Computed values

At the evGW0 from r2SCAN level, MgAl2O4 spinel (Fd-3m) shows an evGW0 direct band gap of 9.10 eV.

According to evGW0 from r2SCAN, Sr2CaO3 (P-3m1) has an evGW0 direct band gap of 6.30 eV.

At the evGW0 from r2SCAN level, La4 O4 Se2 Te1 Zn1 (I$\bar{4}$m2) shows an evGW0 direct band gap of 3.55 eV.

According to evGW0 from r2SCAN, Li1 Na3 O5 W1 (P$\bar{1}$) has an evGW0 direct band gap of 6.38 eV.

According to evGW0 from r2SCAN, wurtzite AlP has an evGW0 direct band gap of 3.69 eV. In experiments on AlP (F-43m), the smallest direct gap is 3.62 eV.

According to evGW0 from r2SCAN, TlBa2LaHf4O12 (Pm) has an evGW0 direct band gap of 5.58 eV.

According to evGW0 from r2SCAN, Hf3 Mg2 O8 (P4$_{3}$32) has an evGW0 direct band gap of 7.79 eV.

At the evGW0 from r2SCAN level, NaSi$_{13}$C$_{12}$H$_{9}$ (P1) shows an evGW0 direct band gap of 4.60 eV.

According to evGW0 from r2SCAN, HgCdZn2Te4 (I-4) has an evGW0 direct band gap of 1.66 eV.

According to evGW0 from r2SCAN, GeSi3O7 (P32) has an evGW0 direct band gap of 3.82 eV.

At the evGW0 from r2SCAN level, F8 Ge3 (P2$_{1}$/c) shows an evGW0 direct band gap of 8.18 eV.

According to evGW0 from r2SCAN, N4 Si2 W1 (R$\bar{3}$m) has an evGW0 direct band gap of 3.25 eV.

According to evGW0 from r2SCAN, ordered Ge$_{0.75}$Si$_{0.25}$ (P3m1) has an evGW0 direct band gap of 0.84 eV.

At the evGW0 from r2SCAN level, ZnSc2Se4 (Fd-3m) shows an evGW0 direct band gap of 1.72 eV. Measurements on ZnSc2Se4 (Fd-3m) find a band gap of 1.33 eV (powder, band-to-band photoluminescence peak).

At the evGW0 from r2SCAN level, corundum-type Ga$_{2}$O$_{3}$ shows an evGW0 direct band gap of 5.74 eV. When it is measured, the smallest direct gap is 5.3 eV (α (corundum)).

At the evGW0 from r2SCAN level, In1 S2 Tl1 (I$\bar{4}$2d) shows an evGW0 direct band gap of 3.63 eV. In the lab, In1 S2 Tl1 (monoclinic layered, C2/c) shows a smallest direct gap of 2.28 eV (300 K, optical measurements).

According to evGW0 from r2SCAN, chalcopyrite-type ZnGeP$_{2}$ has an evGW0 direct band gap of 2.19 eV. In the lab, it shows a smallest direct gap of 2.34 eV (300 K, reflectance spectra).

According to evGW0 from r2SCAN, 2H-SnS$_{2}$ has an evGW0 direct band gap of 3.09 eV. In experiments on it, the smallest direct gap is 2.88 eV (optical measurement).

According to evGW0 from r2SCAN, La6 O6 Se3 Te2 Zn2 (Imm2) has an evGW0 direct band gap of 3.13 eV.

According to evGW0 from r2SCAN, Ag2 S3 Ti1 (Cmce) has an evGW0 direct band gap of 1.32 eV.

At the evGW0 from r2SCAN level, Al1 Sc1 Se3 (Pnma) shows an evGW0 direct band gap of 3.69 eV.

According to evGW0 from r2SCAN, wakefieldite (YVO$_{4}$) has an evGW0 direct band gap of 5.70 eV. As measured, it has an optical gap of 4.0 eV (absorption edge, approximate).

According to evGW0 from r2SCAN, Ga2Si2O7 (C2/m) has an evGW0 direct band gap of 7.16 eV.

At the evGW0 from r2SCAN level, La2 O2 Se1 Te2 Zn2 (I$\bar{4}$m2) shows an evGW0 direct band gap of 3.44 eV.

According to evGW0 from r2SCAN, S3 Sc1 Y1 (Fddd) has an evGW0 direct band gap of 3.06 eV.

According to evGW0 from r2SCAN, Cl10 Mg3 Rb4 (I4/mmm) has an evGW0 direct band gap of 8.78 eV.

According to evGW0 from r2SCAN, Al1 O6 Sr2 V1 (Fm$\bar{3}$m) has an evGW0 direct band gap of 3.26 eV.

At the evGW0 from r2SCAN level, double perovskite Ba$_{2}$InNbO$_{6}$ shows an evGW0 direct band gap of 5.82 eV.

According to evGW0 from r2SCAN, Sr2AlNbO6 (Fm-3m) has an evGW0 direct band gap of 5.41 eV.

At the evGW0 from r2SCAN level, Li3VO4 (Pmn21) shows an evGW0 direct band gap of 7.75 eV. Experimentally, it has an optical gap of 3.87 eV (single crystal, UV-visible transmission edge).

According to evGW0 from r2SCAN, ordered BeGe$_{0.5}$Si$_{0.5}$N$_{2}$ (Pmc2$_{1}$) has an evGW0 direct band gap of 6.25 eV.

At the evGW0 from r2SCAN level, ordered MgSe$_{0.5}$S$_{0.5}$ (P6$_{3}$/mmc) shows an evGW0 direct band gap of 4.64 eV.